First-principles data

Formula & Symmetry & Functional & Volume [Å³ per atom] & experiment \\
\hline
trigonal EuMg₂Sb₂ & P3̄m1, trigonal & HSEsol & 29.0 & volume = 29.49 Å³/atom (diffraction) \\
marcasite ruthenium diphosphide & - & BEEF-vdW & 14.8 & volume = 14.42 Å³/atom (diffraction) \\
monoclinic Zn₂MoO₄(TeO₃) & P2₁, monoclinic & DFT-LDA & 13.2 & volume = 14.14 Å³/atom (293 K, diffraction) \\
cubic iron monogermanide & - & rVV10 & 13.0 & volume = 12.89 Å³/atom (diffraction) \\
orthorhombic TlPbI₃ (thallium lead triiodide) & Cmcm, orthorhombic & SCAN & 41.5 & volume = 40.81 Å³/atom (diffraction) \\
rhombohedral elemental antimony & - & HSE06+D3 & 28.6 & volume = 30.14 Å³/atom (diffraction) \\
orthorhombic Sr₂SnSe₅ & P2₁2₁2, orthorhombic & BEEF-vdW & 28.8 & volume = 26.77 Å³/atom (293 K, diffraction) \\
orthorhombic calcium dibromide & - & r2SCANh & 33.0 & volume = 32.74 Å³/atom (diffraction) \\
monoclinic lanthanum orthovanadate & - & optB88-vdW & 14.0 & volume = 13.90 Å³/atom (293 K, diffraction) \\
pyrite-type osmium ditelluride & - & RPBE & 23.0 & volume = 21.81 Å³/atom (diffraction) \\
rock-salt MnO & Fm-3m & HSEsol & 10.5 & volume = 10.98 Å³/atom (diffraction) \\
cubic SrTiO3 & Pm-3m & HSE & 11.8 & volume = 11.91 Å³/atom (diffraction) \\
orthorhombic EuCdGeS₄ & Ama2, orthorhombic & GGA-PBE & 24.5 & - \\
bcc elemental lithium & - & vdW-DF-cx & 21.1 & volume = 21.61 Å³/atom (293 K, diffraction) \\
orthorhombic AgTe & Pnma, orthorhombic & OFR2 & 25.6 & volume = 25.74 Å³/atom (diffraction) \\
tetragonal CaWO₄ (calcium wolframate) & I4₁/a, tetragonal & PET-OMATPES (a learned potential that was trained on r2SCAN), at its own relaxed structure and not DFT's & 13.1 & volume = 13.04 Å³/atom (298 K, diffraction) \\
fluorite-type cobalt disilicide & - & optB88-vdW & 12.9 & volume = 12.87 Å³/atom (diffraction) \\
hexagonal ZrIrSn & P6̄2c, hexagonal & r2SCANh & 19.1 & ZrIrSn (P-62m): volume = 18.88 Å³/atom (diffraction) \\
zabuyelite (dilithium carbonate) & - & BEEF-vdW & 10.2 & volume = 9.74 Å³/atom (diffraction) \\
cubic GdIn₃ & Pm3̄m, cubic & r2SCAN+D3 & 24.3 & - \\
scheelite-type calcium molybdenum oxide & - & LAK & 13.1 & volume = 12.98 Å³/atom (diffraction) \\
SrIn2As2 & P63/mmc & PBEsol, at 300 K with vibrations, on the crystal relaxed again in that & 28.1 & - \\
hexagonal V₂GeC & P6₃/mmc, hexagonal & OFR2 & 11.6 & - \\
hexagonal lanthanum oxysulphide & - & GGA-PBE & 19.9 & volume = 19.70 Å³/atom (diffraction) \\
C15 LuFe₂ & - & MACE-MPA-0 (a learned potential that was trained on PBE), at its own relaxed structure and not DFT's & 15.4 & - \\
orthorhombic HgCdSBr & Cmmm, orthorhombic & HSE06+D3 & 26.2 & - \\
cubic Yb (ytterbium) & Fm3̄m, cubic & optB88-vdW & 33.5 & Yb (P63/mmc): volume = 41.63 Å³/atom (diffraction) \\
orthorhombic MoBr₃ (molybdenum(III) bromide) & Pmmn, orthorhombic & r²SCAN & 31.4 & volume = 28.53 Å³/atom (diffraction) \\
half-Heusler zirconium nickel stannide & F4̄3m, cubic & PET-OMATPES (a learned potential that was trained on r2SCAN), at its own relaxed structure and not DFT's & 19.1 & volume = 19.04 Å³/atom (diffraction) \\
wurtzite silver monoiodide & - & BLYP & 39.6 & volume = 34.03 Å³/atom (diffraction) \\
rhombohedral AgBiP₂Se₆ & R3̄, rhombohedral & GGA-PBEsol & 25.1 & volume = 25.30 Å³/atom (293 K, diffraction) \\
Ba2SmInSe5 & Cmc21 & HSEsol & 29.5 & volume = 29.67 Å³/atom (153 K, diffraction) \\